Computed values

formula & space group & system & functional & remark & result & measured \\
\hline
ordered InP₀.₆As₀.₄ & C2, no. 5 & - & PBEsol & - & speed of sound (shear waves, polycrystal) 2.416 km s⁻¹; Θ_D (elastic) 269.4 K & - \\
IrYSi & Pnma, no. 62 & - & r²SCAN & - & unit-cell edge length a 6.850 angstrom; cell length b 4.218 angstrom; lattice constant c 7.437 angstrom; ρ_calc 9.557 g/cm^3; ⟨d_NN⟩ 2.615 angstrom; shortest interatomic contact 2.458 angstrom & a = 6.788, b = 4.183, c = 7.464 Å (Guinier powder X-ray diffraction, on the paper's own axes) \\
W₆Si₃CN₂ & P2, no. 3 & - & r²SCAN & - & ΔE_f 0.03 eV atom⁻¹ & - \\
Cr3Si-type SnMo₃ & - & Cu_Mo center, on 1 of 24 sublattice sites & PBEsol & - & density of states N(E) averaged over approximately E_F ± 0.4 eV 0.601 states/eV per atom & - \\
HgPd₅As & P4/mmm, no. 123 & Bᵢ× center, supercell of 28 atoms & HSE06 & - & density of states N(E) averaged over approximately E_F ± 0.4 eV 0.196 states/eV per atom & - \\
TaWSe4 & Pmma & neutral W-on-Se antisite (next to 2 Ta and 1 W), 24-atom cell & OFR2 & - & density of states N(E) averaged over approximately E_F ± 0.4 eV 0.322 states/eV per atom & - \\
GaAlZn₂Mg₁₂ & P4/mmm, no. 123 & - & r²SCAN & - & volume 20.0 Å³ per atom & - \\
beta-AlAgO₂ & - & P_O center (3-fold site), on 1 of 16 sublattice sites & r2SCAN+D3(BJ)-ATM & - & ΔE_sub 5.07 eV & - \\
WTaS₃Te & Cm, no. 8 & nanosheet, 1 ML & optB88-vdW & - & density of states N(E) averaged over approximately E_F ± 0.2 eV 0.550 states/eV per atom & - \\
PdBaS₆ & P-1, no. 2 & - & PBE0-1/3 & - & calculated bandgap 3.15 eV & - \\
Ti₃SiO₈ & P2/m, no. 10 & V_Ti× center (site 1 of 2), 48-atom cell, μ_i = μ_i(pure element) & optPBE-vdW & doubtful: it includes the strain energy of another functional's geometry & ΔE_f 14.15 eV & - \\
SrLaCo & Cmcm & - & PET-OMat-S (machine-learned potential) & - & frequency of the lowest Γ-point optical mode (negative values denote imaginary frequencies) 43.08 cm^-1 & - \\
AlIn₄PSb₄ & Imm2, no. 44 & - & PBEsol & - & frequency of the lowest Γ-point optical mode (negative values denote imaginary frequencies) 32.99 cm^-1 & - \\
RhSrKH₆(110) surface & F-43m, no. 216 & 8.1-Å-thick slab & rev-vdW-DF2 & - & VBM depth below vacuum 5.05 eV & - \\
Zr7CrN8 & R-3m & - & r²SCAN & - & density of states N(E) averaged over approximately E_F ± 0.4 eV 0.310 states/eV per atom; spin polarization near E_F -5.85 %; highest spin moment of any atom 2.376 μB & - \\
pyrite-type SnO2 & Pa-3 & Rh substituting for Sn, 1 in 16 & HSE06 & - & calculated highest occupied to lowest unoccupied eigenvalue gap 1.802 eV; total spin moment per cell 1 μB; highest spin moment of any atom 0.729 μB & - \\
Cd2Hg2Zn3Te7 & Cm & - & HSE06 & - & calculated widest DOS gap near the Fermi level E_F 0.986 eV; calculated highest occupied to lowest unoccupied eigenvalue gap 0.986 eV & - \\
willemite-II Si₃N₄ & - & Hᵢ× center, 28-atom cell, N-rich growth conditions & PET-OMat-S (machine-learned potential) & - & ΔE_f 1.01 eV & - \\
NbAs & I4₁md, no. 109 & Mn_As center, on 1 of 18 sublattice sites & PBEsol & doubtful & ΔE_sub 4.32 eV & - \\
Zr3Ti2N5 & I4/mmm & neutral Zr-on-Ti antisite, 50-atom cell & HSE06 & - & density of states N(E) averaged over approximately E_F ± 0.4 eV 0.331 states/eV per atom & - \\
Co₁₃V₃ & Amm2, no. 38 & Vac_Co× center (site 7 of 7), 32-atom cell, V-rich growth conditions & r²SCAN & doubtful: it includes the strain energy of another functional's geometry & ΔE_f 1.53 eV & - \\
ZnCd₂SeTe₂ & I-4m2, no. 119 & - & TASK & - & m_h* (harmonic average over directions) 0.296 mₑ & - \\
Zn₇Pd₂Zr₃ & C2/m, no. 12 & V_Zr× center (20-fold site), supercell of 36 atoms & HISS & - & density of states N(E) averaged over approximately E_F ± 0.4 eV 0.648 states/eV per atom & - \\
PdTi₂Si₂(100) surface & P4/mbm, no. 127 & 12.4-Å-thick slab & HSE06 & - & calculated bandgap 0.00 eV & - \\
MnBa₂B₂O₆(100) surface & C2/m, no. 12 & 12.5-Å-thick slab & PBEsol & not the ground state & surface energy 0.69 J m⁻² & - \\
Zn₂HgMg₂Te₅ & Imm2, no. 44 & - & HSE06 & - & unit-cell edge length a 4.488 angstrom; cell length b 22.41 angstrom; lattice constant c 6.379 angstrom; ρ_calc 5.269 g/cm^3; ⟨d_NN⟩ 2.710 angstrom; shortest interatomic contact 2.662 angstrom & - \\
CuIr₂Zr & P4/mmm, no. 123 & Au_Ir center, 25% Au-doped & WC & - & density of states N(E) averaged over approximately E_F ± 0.4 eV 0.298 states/eV per atom & - \\
BaSrZrMnO6 & F-43m & - & r2SCAN+SOC & not the ground state & highest spin moment of any atom 2.760 μB; maximum absolute site-resolved orbital moment m_orb 0.018 μB & - \\
Rh₃Mn₂Ge & - & slab model of the (010) surface, roughly 13 angstroms thick, using the ordered phase's crystallographic axes, outermost manganese atoms replaced by rhenium & r²SCAN & - & density of states N(E) averaged over approximately E_F ± 0.2 eV 0.493 states/eV per atom; spin polarization near E_F 45.14 %; highest spin moment of any atom 4.057 μB & - \\
RuBaP & P4/nmm, no. 129 & - & vdW-DF2 & - & frequency of the lowest Γ-point optical mode (negative values denote imaginary frequencies) 53.22 cm^-1 & - \\
Cu₂LaMgSi₂ & C2/m, no. 12 & Pt_Cu center, on 1 of 8 sublattice sites & HSEsol & - & density of states N(E) averaged over approximately E_F ± 0.4 eV 0.299 states/eV per atom & - \\
VB₂F₈ & C2/m, no. 12 & Cuᵢ× center, supercell of 33 atoms & LDA+U & - & calculated highest occupied to lowest unoccupied eigenvalue gap 0.772 eV & - \\